{"compound": "Ca2CeO2F4", "space_group": "P-3m1, no. 164", "method": "HSE06 hybrid DFT", "calculated minimum direct band gap [eV]": 4.08}
{"compound": "CaTa2N4", "space_group": "Pnma, no. 62", "method": "r2SCAN meta-GGA", "remark": "without LO-TO splitting", "highest phonon wavenumber at q = 0 (without LO–TO splitting) [1/cm]": 799}
{"compound": "ZrGa2Al", "space_group": "I4/mmm, no. 139", "method": "r2SCAN meta-GGA", "average volume per atom [Å³ per atom]": 17.1}
{"compound": "PtSnSe", "space_group": "Pca2_1, no. 29", "method": "DFT (PBE)", "calculated minimum direct band gap [eV]": 0.46}
{"compound": "BaB2C5", "space_group": "C2", "method": "r2SCAN, at 300 K with vibrations", "r2SCAN volume at 300 K including vibrational effects [Å³ per atom]": 13.49}
{"compound": "Zn4Te5", "space_group": "C2", "method": "r2SCAN+rVV10", "density [g/cm^3]": 5.70, "energy above the convex hull of competing phases [meV atom⁻¹]": 69, "E_coh [eV/atom]": 2.54}
{"compound": "β-SbO2", "space_group": "C2/c", "method": "HSE06 hybrid DFT", "calculated minimum direct band gap [eV]": 3.57, "measured": "SbO2 (Pna21): band gap 3.26 eV (powder, UV-vis absorption at room temperature)"}
{"compound": "BaPtSe", "space_group": "P2_13, no. 198", "method": "HSE06 hybrid DFT", "average volume per atom [Å³ per atom]": 26.4}
{"compound": "PdAu3Zn4", "space_group": "Im-3m", "method": "r2SCAN meta-GGA", "average volume per atom [Å³ per atom]": 15.2}
{"compound": "Nb2O5", "space_group": "I-4, no. 82", "method": "r2SCAN meta-GGA", "formation energy from the elements [eV/atom]": -2.88, "measured": "Nb2O5 (phase not stated): formation enthalpy -1940 kJ/mol (298 K)"}
{"compound": "Na8Te3F2", "space_group": "I-4m2, no. 119", "method": "r2SCAN meta-GGA", "formation energy from the elements [eV/atom]": -1.65}
{"compound": "ZrIrSb", "space_group": "F-43m", "method": "r2SCAN, quasi-harmonic to first order", "mean linear thermal expansion coefficient at 300 K from r2SCAN [ppm/°C]": 6.5, "r2SCAN average linear TEC in the range 300–1000 K [ppm/°C]": 6.8, "average Grüneisen parameter at 300 K (r2SCAN)": 1.69}
{"compound": "LiSr2Ge6", "space_group": "Amm2, no. 38", "method": "r2SCAN meta-GGA", "average volume per atom [Å³ per atom]": 22.4}
{"compound": "CaHfS3", "space_group": "Cmcm, no. 63", "method": "DFT (PBEsol)", "average volume per atom [Å³ per atom]": 20.6}
{"compound": "K3TlF4", "space_group": "Pm-3m, no. 221", "method": "r2SCAN meta-GGA", "average volume per atom [Å³ per atom]": 19.6}
{"compound": "LiNbO3-type FeInO3", "space_group": "R3c, no. 161", "method": "r2SCAN+U", "density [g/cm^3]": 6.40, "energy above the convex hull of competing phases [meV atom⁻¹]": 35}
{"compound": "Ba3YSb2O9", "space_group": "Immm, no. 71", "system": "gap: G0W0, wavelength: 285, thickness: 500", "method": "r2SCAN meta-GGA", "calculated Kane energy EP of the lowest direct interband transition [eV]": 1.79}
{"compound": "NaCl3", "space_group": "R-3m, no. 166", "method": "r2SCAN meta-GGA", "formation energy from the elements [eV/atom]": -1.04}
{"compound": "Hf2CP", "space_group": "P6_3/mmc, no. 194", "method": "r2SCAN meta-GGA", "ρ(300 K) [micro-ohm cm]": 25.7}
{"compound": "alpha-BeCl2", "space_group": "Ibam", "method": "r2SCAN+D3", "net spin moment [Bohr magnetons per atom]": 0.00}
{"compound": "Cs2Ag3BH4", "space_group": "P3m1, no. 156", "method": "r2SCAN+rVV10, for the best-conducting or the mean polarisation", "photon energy at which the imaginary part of the interband dielectric function reaches 1 (highest-conductivity polarization or polarization average) [eV]": 0.41, "lowest plasmon excitation energy (polarization-averaged or polarized along the best-conducting direction) [eV]": 2.86}
{"compound": "Ta2Si", "space_group": "I4/mcm, no. 140", "method": "r2SCAN meta-GGA", "average volume per atom [Å³ per atom]": 16.0}
{"compound": "Y2MgCd2", "space_group": "I4/mmm, no. 139", "method": "DFT (PBE)", "density [g/cm^3]": 5.53, "energy above the convex hull of competing phases [meV atom⁻¹]": 83, "E_coh [eV/atom]": 2.50, "DOS at the Fermi level [per eV per atom]": 0.39}
{"compound": "Ti2GeN", "space_group": "P63/mmc", "method": "r2SCAN meta-GGA", "ρph(300 K) along the best-conducting direction (r2SCAN) [micro-ohm cm]": 15.57, "resistivity anisotropy ρ_max/ρ_min (r2SCAN)": 2.69, "phonon-limited resistivity at 77 K from the Ziman formula (r2SCAN) [micro-ohm cm]": 2.08, "phonon-limited temperature coefficient of resistivity α (r2SCAN, 300 K) [% per K]": 0.416, "electron transport lifetime τtr at 300 K (Drude model, r2SCAN) [fs]": 9.1, "plasma energy ħω_p (r2SCAN) [eV]": 5.21}